formula; symmetry; case; method; remark; result; experiment
L12 LaSn3; Pm-3m; -; PBEsol; -; "longitudinal speed of sound in a polycrystal 3.446 km/s; transverse speed of sound in a polycrystal 1.897 km/s; elastic Debye temperature 209.9 K"; Debye temperature 205 K (calorimetric, experimental value quoted from Bucher et al.)
Pb3AsPO8; R3m; -; r²SCAN; -; electron effective mass 0.60 electron masses; -
Cr2O3; R-3c; uniaxially strained by +2.25% along [11-20]; CHGNet 0.3.0 (machine-learned potential); -; volume 10.3 Å³ per atom; unstrained Cr2O3 (R-3c): volume 9.62 Å³/atom (diffraction)
GaScO3; R3; -; PBEsol; -; electron effective mass 0.47 electron masses; -
wolframite-type NiWO4; -; -; PBEsol+U; -; calculated band gap 2.41 eV; band gap 2.97 eV (wolframite)
HfZrSeS3O2; -; 2D slab, both in-plane lattice constants changed by +1%; PBEsol; -; electron effective mass 0.83 electron masses; -
Al4TeSeS2; P3m1; on the lattice of Ga4TeSeS2; PBE+D3(BJ); -; "shear modulus (Hill average) 20.85 GPa; Young's modulus (Hill average) 51.77 GPa; elastic constant C11 88.30 GPa; elastic constant C12 22.91 GPa; elastic constant C13 13.84 GPa"; -
CdZnTe2; P-4m2; -; B3LYP; -; calculated band gap 2.09 eV; -
WMo2Si6; C222; uniaxial [010] strain of -4.5%, laterally clamped; LDA; -; calculated band gap 0.00 eV; -
InGa5N5Sb; P3m1; -; MACE-MPA-0 (machine-learned potential); -; "elastic constant C44 5.08 GPa; Poisson's ratio (Hill average) 0.338"; -
Sr2ZrTiO6; I4/m; -; MACE-MPA-0+D3(BJ) (machine-learned potential); -; volume 13.1 Å³ per atom; -
Tm3Fe13B2; P6/mmm; -; PBE; -; formation energy -0.19 eV per atom; -
InP; -; +1.5% equibiaxial strain in (001); GFN1-xTB (tight binding); without LO-TO splitting; highest zone-center phonon 327 cm⁻¹; unstrained InP (zinc blende (B3), F-43m): highest zone-centre phonon 306.9 cm⁻¹ (confocal micro-Raman)
MnFeCo6; P4/mmm; P = 6 GPa; PBEsol; -; volume 10.0 Å³ per atom; -
HfTi3O8; Immm; -; HSE06; -; calculated band gap 3.48 eV; -
Zr3NbMo2N6; Cm; -1% biaxial strain in the (010) plane; PBEsol; -; volume 11.0 Å³ per atom; -
BaPb2Ti3O9; Cmmm; -; revPBE; -; volume 12.9 Å³ per atom; -
Sb2S3; -; 2D slab, uniaxially strained by +1.6% along a shortest lattice vector, transverse dimensions unchanged; BLYP; -; ionization energy 5.76 eV; -
YScInN3; P3m1; -0.8% biaxial strain in the (10-10) plane; PBEsol; -; "lattice constant c 7.886 Å; density 6.424 g/cm³; mean distance to the nearest neighbour 2.292 Å; shortest distance from In to its first shell of neighbours 2.310 Å; longest distance from In to its first shell of neighbours 2.370 Å; strain normal to the (10-10) plane 0.504 %"; -
VNbO4; Cmmm; lattice parameters set to TaNbO4 values; PBEsol; -; "mean distance to the nearest neighbour 2.001 Å; mean distance from the V site to its 6 nearest neighbours 2.025 Å"; -
W3MoS4Te4; Pm; +3% uniaxial strain along [010]; LDA; -; volume 21.4 Å³ per atom; -
HfZrO4; I-42m; -; LAK; -; calculated band gap 4.95 eV; -
WMo2S6; -; 2D slab; LDA; -; electron affinity 4.45 eV; -
AgCu2Al6; P2/m; -; r²SCAN; -; "density 4.285 g/cm³; mean distance to the nearest neighbour 2.527 Å; lattice constant a 5.130 Å; lattice constant b 4.328 Å; lattice constant c 6.965 Å; β of the conventional cell 96.10 °"; -
SrPbRu2O6; Pmma; ordered, space group Pmma, 67% unlike pairs; PBEsol; -; "density of states within about 0.4 eV of the Fermi level 0.581 states/eV per atom; spin polarisation near the Fermi level -22.95 %; largest spin moment on one atom 1.146 μB"; -
NiCuSn3; P3m1; -; r²SCAN; doubtful: it includes the strain energy of another functional's geometry; formation energy 0.10 eV per atom; -
InGa3Se4; P3m1; uniaxially strained by +1.5% along [11-20]; GW (G0W0 from PBE); -; calculated smallest direct gap 1.151 eV; -
LiZn2O3; C2/c; uniaxially strained by -0.8% along [010]; PBEsol; -; volume 9.1 Å³ per atom; -
MnBr2; C2/m; shear strain of +3% between the [010] and [001] directions; PBE; -; magnetic moment 0.00 μB per atom; -
CoTi2; Fm-3m; -; WC; -; formation energy -0.02 eV per atom; -
AgAuSn8; C222; -; SevenNet-0 (machine-learned potential); doubtful: it relaxed to a cell whose proportions differ from the given one's by over 8%; formation energy -0.05 eV per atom; -
SnO2; Fddd; -; PBEsol; without LO-TO splitting; highest zone-center phonon 937 cm⁻¹; SnO2 (rutile, P42/mnm): highest zone-centre phonon 779.2 cm⁻¹ (powder, Raman)